Computed values

| formula | symmetry | case | theory | remark | result | lab value |
|---|---|---|---|---|---|---|
| Ca1 P4 Y2 Zr1 | P2/m, #10 | Zr_Ca[0] defect, pure-element reservoirs, 32-atom supercell | MS-PBEl | doubtful: it includes the strain energy of another functional's geometry | formation enthalpy -1.13 eV | - |
| As2 Ba1 Pt2 | I4/mmm, #139 | V_Ba[0] defect, periodic cell with 25 atoms | r²SCAN+SOC | - | density of electronic states g(E) within roughly 0.4 eV on either side of the Fermi level 0.383 states/eV per atom | - |
| inverse perovskite Ba3GeO(001) surface | Pnma, #62 | film thickness 14.9 Å | r²SCAN+D3(BJ) | - | surface energy γ 0.59 J/m2 | - |
| Au1 Cd1 K1 S2(010) surface | P2/c, #13 | film thickness 16.0 Å | r²SCAN+rVV10 | - | IP 5.09 eV | - |
| Mo3 Ni2 O8 | P63mc, #186 | - | PBEsol+U | - | highest spin magnetic moment among all atomic sites 1.819 μ_B | ordered moment = 1.47 μB (hexagonal, polar honeycomb M2Mo3O8 type, single crystal, for Ni, 2 K, single-crystal neutron diffraction) |
| Ca1 Ga3 Ir1(100) surface | I4mm, #107 | film thickness 6.3 Å | DFT (PBEsol) | doubtful: the cell's symmetry or starting geometry may have kept it from a lower structure | work function φ 3.98 eV | - |
| Ca1 Pd2 Sc2 | P4/mbm, #127 | - | HSE06 hybrid DFT | doubtful: it includes the strain energy of another functional's geometry | E_f -0.74 eV per atom | - |
| C4 N1 Na4 P3 | Fmm2, #42 | - | r2SCAN meta-GGA | - | atomic volume 21.1 Å³ per atom | - |
| F6 Ni1 Rh1(10-10) surface | R-3, #148 | film thickness 5.7 Å | r2SCAN meta-GGA | - | IP 8.25 eV | - |
| Fe2 Ga1 Ni1(100) surface | I4/mmm, #139 | film thickness 3.5 Å | r2SCAN meta-GGA | - | density of electronic states g(E) within roughly 0.2 eV on either side of the Fermi level 0.661 states/eV per atom; electron spin polarization in an energy window around EF -45.51 %; highest spin magnetic moment among all atomic sites 2.926 μ_B | - |
| ordered Cd0.125Zn0.875S0.75Te0.25 | Cm, #8 | Cd_i[0] defect, pure-element reservoirs, 32-atom supercell | r²SCAN+SOC | doubtful: it includes the strain energy of another functional's geometry | formation enthalpy 3.14 eV | - |
| Ag3 Mg4 Rh2(10-10) surface | P-3m1, #164 | film thickness 3.8 Å | DFT-LDA | doubtful | work function φ 3.33 eV | - |
| AgAlTe2 | I-42d | Ga substituting for Ag, 1 in 8 | HSE06 hybrid DFT | - | calculated max. energy gap near EF 0.714 eV; calculated HOMO-LUMO energy gap ΔEHL 0.714 eV | undoped AgAlTe2 (chalcopyrite, I-42d): band gap = 2.27 eV (direct) |
| As1 Pd5 Pt1 | P4/mmm, #123 | Al_As defect, substitution level 1/4 | HSE06 hybrid DFT | - | density of electronic states g(E) within roughly 0.4 eV on either side of the Fermi level 0.415 states/eV per atom | - |
| ordered TaW0.5Mo0.5P2 | P-6m2, #187 | - | DFT (PBEsol) | - | density of electronic states g(E) within roughly 0.4 eV on either side of the Fermi level 0.412 states/eV per atom | - |
| rutile VO2(100) surface | P42/mnm, #136 | film thickness 11.3 Å | PBEsol+U | - | calculated electronic band gap 0.00 eV | bulk VO2 (monoclinic): band gap = 0.6 eV (semiconducting phase, approximate value) |